{"compound": "La2CoAg", "space_group": "P21/m, #11", "system": "(0 1 0) surface plane, 11.1 Å thick film", "method": "DFT-HSE06", "calculated E_gap [eV]": 0.00}
{"compound": "Ti3Fe2Al", "space_group": "P4/mmm, #123", "method": "PBEsol+DMFT", "calculated E_gap [eV]": 0.00}
{"compound": "ordered Mg0.2Hg0.4Zn0.4Se", "space_group": "I-4m2, #119", "system": "(1 0 0) surface plane, 8.3 Å thick film", "method": "DFT-HSE06", "calculated E_gap [eV]": 1.98}
{"compound": "Nb2CSb", "space_group": "R-3m, #166", "method": "DFT-HSE06", "calculated E_gap [eV]": 0.00}
{"compound": "TiIr3", "space_group": "P63/mmc, #194", "method": "DFT-HSE06", "calculated E_gap [eV]": 0.00}
{"compound": "Nb3Cr", "space_group": "Fm-3m, #225", "system": "(1 1 0) surface plane, 11.2 Å thick film", "method": "DFT-HSE06", "calculated E_gap [eV]": 0.00}
{"compound": "CaMg5Cu2", "space_group": "Immm", "system": "(100) surface, 10.2 Å film", "method": "DFT-HSE06", "calculated E_gap [eV]": 0.00}
{"compound": "HfNb3C2N2", "space_group": "Cm, #8", "method": "HISS", "calculated E_gap [eV]": 0.00}
{"compound": "SnTeS4", "space_group": "Pmn21, #31", "method": "rVV10", "calculated E_gap [eV]": 0.38}
{"compound": "ZrWMoN2", "space_group": "Cc, #9", "method": "DFT-HSE06", "calculated E_gap [eV]": 0.00}
{"compound": "Pd2Ni3GeSi3", "space_group": "Amm2, #38", "method": "vdW-DF2", "calculated E_gap [eV]": 0.00}
{"compound": "S", "space_group": "C2/c, #15", "method": "HSE06+D3(BJ)", "calculated E_gap [eV]": 2.23, "experimental value": "S (Fddd): band gap = 2.65 eV (direct)"}
{"compound": "CsC2N5", "space_group": "C2/c", "system": "(001) surface, 9.0 Å film", "method": "DFT-HSE06", "calculated E_gap [eV]": 5.97}
{"compound": "HfPd2Au", "space_group": "P4/mmm, #123", "system": "(1 1 0) surface plane, 7.3 Å thick film", "method": "r2SCAN+SOC", "calculated E_gap [eV]": 0.00}
{"compound": "ZrPdIn2", "space_group": "Cmcm, #63", "system": "(0 0 1) surface plane, 10.4 Å thick film", "method": "HISS", "calculated E_gap [eV]": 0.00}
{"compound": "Ra2TlTaO6", "space_group": "Fm-3m", "system": "(110) surface, 12.0 Å film", "method": "DFT-HSE06", "calculated E_gap [eV]": 1.98}
{"compound": "Ge2Bi2Se5", "space_group": "Cm, #8", "method": "TM", "calculated E_gap [eV]": 0.44}
{"compound": "Hf2PtSe4Te2", "space_group": "Cm, #8", "method": "B3LYP", "calculated E_gap [eV]": 1.12}
{"compound": "ZrTiO4", "space_group": "P21", "system": "(001) surface, 10.2 Å film", "method": "DFT-PBEsol", "calculated E_gap [eV]": 2.58, "experimental value": "bulk ZrTiO4 (alloy, Pbcn): band gap = 3.65 eV (diffuse reflectance at room temperature)"}
{"compound": "Ca3Ir2Zn3", "space_group": "Cmcm", "system": "(001) surface, 22.2 Å film", "method": "HISS", "calculated E_gap [eV]": 0.00}
{"compound": "wurtzite-stannite Cu2HgGeS4", "method": "DFT-HSE06", "calculated E_gap [eV]": 1.24, "experimental value": "band gap = 1.6 eV (high-temperature orthorhombic)"}
{"compound": "Pb2CdSeTe2", "space_group": "C2/m, #12", "system": "(1 1 0) surface plane, 12.5 Å thick film", "method": "DFT-HSE06", "calculated E_gap [eV]": 1.54}
{"compound": "YMn6Ge6", "space_group": "P6/mmm, #191", "system": "(10-11) surface plane, 11.6 Å thick film", "method": "DFT-PBEsol", "calculated E_gap [eV]": 0.00}
{"compound": "Ti2NiAs", "space_group": "P21/m, #11", "system": "(0 0 1) surface plane, 13.1 Å thick film", "method": "DFT-HSE06", "calculated E_gap [eV]": 0.00}
{"compound": "LaScNi2Sn2", "space_group": "P-3m1, #164", "system": "(10-10) surface plane, 11.5 Å thick film", "method": "HSE03", "calculated E_gap [eV]": 0.00}
{"compound": "Hf2CuGa2", "space_group": "P4/mbm, #127", "system": "(1 0 0) surface plane, 12.7 Å thick film", "method": "DFT-HSE06", "calculated E_gap [eV]": 0.00}
{"compound": "RhNiAl2", "space_group": "Fm-3m", "method": "DFT-HSE06", "calculated E_gap [eV]": 0.00}
{"compound": "ZnTe", "space_group": "P42/mnm, #136", "system": "(1 0 0) surface plane, 7.4 Å thick film", "method": "DFT (LDA)", "calculated E_gap [eV]": 0.61, "experimental value": "bulk ZnTe (F-43m): band gap = 2.26 eV (bulk)"}
{"compound": "HfSnPtS6", "space_group": "P312, #149", "method": "EV93", "calculated E_gap [eV]": 1.67}
{"compound": "ScAu8Ag2", "space_group": "C2/m", "system": "(100) surface, 7.1 Å film", "method": "DFT-PBEsol", "calculated E_gap [eV]": 0.00}
{"compound": "HgIrCl6", "space_group": "C2, #5", "system": "2D sheet, 2-layer", "method": "rev-vdW-DF2", "calculated E_gap [eV]": 0.00}
{"compound": "Sc4TiO4Se4", "space_group": "C2/m, #12", "system": "(1 1 0) surface plane, 10.1 Å thick film", "method": "DFT-HSE06", "calculated E_gap [eV]": 1.37}